According to revTPSS, hexagonal BiMn (#194) has a net spin moment of 1.68 μB per atom. As measured, BiMn (P63/mmc) has a net moment of 2.05 μB/atom (at 5 K, by magnetometry, on a single crystal).
At the vdW-DF level, orthorhombic Co4Fe2MnNi5 (#47) (+3.6% [001] uniaxial strain) shows a net spin moment of 1.40 μB per atom.